Calculated properties

OsK2O2F4 in C2/m | DFT-PBEsol (remark: doubtful: two programs disagree under PBEsol) | volume per atom: 14 Å³/atom
titanium (Ti) in Pm-3n | PET-OMat-S (machine-learned potential) | volume per atom: 17 Å³/atom [observed: Ti (P63/mmc): volume 17.66 Å³/atom (diffraction)]
C16H4F10N4 in P-1, at 4 GPa | MACE-MPA-0+D3(BJ) (machine-learned potential) | volume per atom: 9 Å³/atom [observed: C16H4F10N4 (P-1) at ambient pressure: volume 10.82 Å³/atom (100 K, diffraction)]
intermetallic MgZrCu4 in F-43m | BLYP | volume per atom: 15 Å³/atom
C22H24S4 in P-1 | r²SCAN+D3(BJ) | volume per atom: 10 Å³/atom [observed: volume 10.50 Å³/atom (293 K, diffraction)]
WPO4F in C2/c | DFT-r2SCAN | volume per atom: 13 Å³/atom
ScGaF6 (scandium gallium fluoride) in R-3 | DFT-PBEsol | volume per atom: 14 Å³/atom
In2Ga2Te3S in Cmmm | DFT-r2SCAN | volume per atom: 29 Å³/atom
Hf3Zr2RuN6 (hafnium zirconium ruthenium nitride) in P3m1 | DFT-r2SCAN | volume per atom: 12 Å³/atom
intermetallic MoPt3 in Pm-3m | DFT-PBEsol | volume per atom: 15 Å³/atom
NaLa2TaO6 in P21/c, -0.5% biaxial strain in the (001) plane | DFT-PBEsol | volume per atom: 14 Å³/atom
iridium(IV) oxide (IrO2) in Pa-3, under 5 GPa | MS-PBEl | volume per atom: 10 Å³/atom [observed: IrO2 (P42/mnm) at ambient pressure: volume 10.68 Å³/atom (diffraction)]
Cu2K4PSb in Amm2 | PET-OMat-S (machine-learned potential) | volume per atom: 30 Å³/atom
TiBi2RuO6 in R3 | DFT-r2SCAN | volume per atom: 12 Å³/atom
LiGe2 (lithium germanide) in R-3m, +1% axial strain in the [0001] direction | DFT-PBEsol | volume per atom: 19 Å³/atom
Sn2STe in P4/mmm | DFT-PBEsol | volume per atom: 28 Å³/atom
BaSn2Te3 (barium tin telluride) in P-3m1, P3m1 configuration, 17% heteroatomic pairs | DFT-PBEsol | volume per atom: 35 Å³/atom
NpCl3 in P63/m, +1.5% uniaxial strain along [0001] | DFT-PBEsol | volume per atom: 24 Å³/atom [observed: unstrained NpCl3 (P63/m): volume 25.36 Å³/atom (diffraction)]
H4MnAs3NS6 in R3 | DFT-r2SCAN | volume per atom: 18 Å³/atom [observed: volume 17.63 Å³/atom (93 K, diffraction)]
carbon diselenide (CSe2) in P42/mnm | vdW-DF-cx | volume per atom: 30 Å³/atom
Nb5P (niobium phosphide) in Cmmm | DFT-r2SCAN | volume per atom: 17 Å³/atom
Rh3PtCu4 in P2/m, at 4 GPa | PET-OMat-S (machine-learned potential) | volume per atom: 13 Å³/atom
In2Ga3Al3As8 (indium gallium aluminum arsenide) in P3m1, P3m1 configuration, 30% heteroatomic pairs | DFT-r2SCAN | volume per atom: 24 Å³/atom
Hf5S6Te4 in P3m1, (0001) plane strained biaxially by +0.75% | rev-vdW-DF2 | volume per atom: 25 Å³/atom